WC run on BC8 silicon, (110) surface, hydrogen-terminated film, 9.3 Å thick finished: ionization potential = 4.51 eV
vdW-DF run on LaCo2Ge (R-3m), (11-20) surface, 4.0 Å film (remark: doubtful: it includes the strain energy of another functional's geometry) finished: γ_surf = 1.37 J/m^2
DFT-PBEsol run on NaI (Fm-3m), (110) surface, 9.0 Å film finished: ionization potential = 5.70 eV; vs measured: NaI (Fm-3m): ionisation energy = 7.3 eV (photoemission threshold)
DFT-PBE run on CoRh (P-6m2, hexagonal) finished: single-crystal elastic constant C12 = 146.6 GPa, single-crystal elastic constant C13 = 121.1 GPa, single-crystal elastic constant C33 = 403.1 GPa, single-crystal elastic constant C44 = 91.68 GPa, highest spin magnetic moment among all atomic sites = 1.954 μ_B
AM05 run on TiSiC2 (P63mc), (10-10) surface, 13.8 Å film (remark: doubtful: it includes the strain energy of another functional's geometry) finished: γ_surf = 1.75 J/m^2
HSE06@PBE run on antimony phosphate (P2_1/m, monoclinic), (010) surface, d_slab = 18.2 Å finished: computed VBM–CBM gap = 4.91 eV
DFT-r2SCAN run on Re2Zr (P6_3/mmc, hexagonal), (10-10) surface, d_slab = 13.7 Å (remark: doubtful: it includes the strain energy of another functional's geometry) finished: γ_surf = 2.84 J/m^2
DFT-r2SCAN run on Sn2SiGe3 (Cmc2_1, orthorhombic) finished: mean atomic volume = 25.9 Å³ per atom
WC run on GeSi13 (R3m, rhombohedral) (remark: doubtful: the k-points may have missed a band edge, or a crossing of bands) finished: computed widest band gap in the vicinity of the Fermi level = 0.567 eV, computed electronic gap between occupied and empty levels = 0.567 eV
DFT-r2SCAN run on TaWN2 (Pmm2), Ti substituting for Ta, 1 in 8 finished: electronic density of states near the Fermi level (within about 0.4 eV) = 0.353 states/eV per atom
mBJ run on ordered Sn0.5Ge0.25Si0.25O2 (I-4, tetragonal) finished: electron effective mass = 0.30 m_e
DFT-HSE06 run on ScGeBiTe4 (R3m, rhombohedral), isolated sheet, 1 layer thick finished: computed minimum direct band gap = 1.272 eV
DFT-r2SCAN run on VNbO4 (Imm2), neutral O interstitial, 24-atom cell finished: electronic density of states near the Fermi level (within about 0.4 eV) = 0.195 states/eV per atom, spin polarisation near the Fermi level = 97.86 %, total magnetic moment per cell = 6 μ_B, highest spin magnetic moment among all atomic sites = 1.145 μ_B
PBEsol+D3 run on aluminum nitride, neutral v_N center, 36-atom simulation cell, -0.5% equibiaxial strain parallel to (0001) finished: computed widest band gap in the vicinity of the Fermi level = 2.721 eV, computed electronic gap between occupied and empty levels = 0.000 eV; vs measured: undoped AlN (hexagonal, P63mc): band gap = 5.9 eV (293 K)
r2SCAN+rVV10 run on SnHfSe4 (P2/m, monoclinic), isolated sheet, 2 monolayers finished: electronic density of states near the Fermi level (within about 0.2 eV) = 0.172 states/eV per atom
DFT-PBE run on SnTiSr2O6 (I4/m, tetragonal), neutral v_Sr center, 30-atom supercell finished: average displacement of first-nearest-neighbor atoms away from the defect site = 0.060 angstrom, largest atomic shift in the host crystal = 0.334 angstrom
PET-MAD-S 1.6 (machine-learned potential) run on Pd4TeSeS6 (P1) finished: isotropic aggregate VS = 1.948 km/s, θD from elastic constants = 231.9 K
DFT (LDA) run on germanium diselenide (Fdd2, orthorhombic), (010) surface, d_slab = 21.6 Å finished: E_vac − E_CBM = 4.52 eV
PBE+D3(BJ) run on HfSbCl (P3m1, trigonal), isolated sheet, 3 monolayers finished: electronic density of states near the Fermi level (within about 0.2 eV) = 0.547 states/eV per atom
DFT-PBEsol run on AlInScN3 (P3m1, trigonal), Zn_In center, -1.5% (0001) epitaxial strain, dopant fraction 1/4 finished: a = 3.075 angstrom, c = 7.603 angstrom, average distance from the dopant site to its 6 nearest neighbors = 2.260 angstrom, ΔV_atom/V_atom = -0.793 %
DFT-PBE run on NiIrGe2 (Pmn2_1, orthorhombic), (100) surface, d_slab = 5.4 Å finished: electron work function = 4.64 eV
PBE+D3(BJ) run on PtSnS2Se2 (Pm, monoclinic), isolated sheet, 2 monolayers finished: computed minimum direct band gap = 1.058 eV
DFT-PBEsol run on Ga2AlAs3 (P3m1), neutral Al vacancy (site 1 of 2), 36-atom cell, from the pure elements (remark: doubtful: it includes the strain energy of another functional's geometry) finished: formation energy = 3.95 eV
SevenNet-l3i5 (machine-learned potential) run on Hf4CN (Cmmm, orthorhombic), (100) surface, d_slab = 15.0 Å finished: γ_surf = 1.48 J/m^2
PBE+D3(BJ) run on GaGeTe (R-3m) finished: formation energy = -0.21 eV/atom
PBE+D3(BJ) run on γ-Si3N4 (Fd-3m) finished: computed widest band gap in the vicinity of the Fermi level = 3.369 eV, computed electronic gap between occupied and empty levels = 3.369 eV; vs measured: band gap = 4.8 eV (c (cubic))
DFT-PBE run on ordered Ga0.5Al0.5N (R-3m, rhombohedral), (11-20) surface, d_slab = 4.4 Å finished: average nearest-neighbor distance = 2.028 angstrom, slab thickness between the outermost nuclei = 2.989 angstrom, minimum distance between any two atoms = 1.982 angstrom
DFT-PBE run on SnInAg6 (P4/mmm, tetragonal) finished: a = 4.245 angstrom, c = 8.527 angstrom
DFT (LDA) run on ordered ZnS0.75Se0.25 (Cm, monoclinic), (010) surface, d_slab = 7.7 Å finished: E_vac − E_CBM = 3.63 eV
AM05 run on WP2 (C2/m), (100) surface, 11.1 Å film finished: computed VBM–CBM gap = 0.00 eV; vs measured: bulk WP2 (Cmc21): band gap = 0 eV (a metal, no gap)
DFT-PBE run on Sb4SeTe5 (Cm), (010) surface, 6.3 Å film finished: ionization potential = 4.72 eV
DFT-r2SCAN run on B3PAs2 (Imm2, orthorhombic) finished: a = 3.323 angstrom, unit-cell parameter b = 9.969 angstrom, c = 4.702 angstrom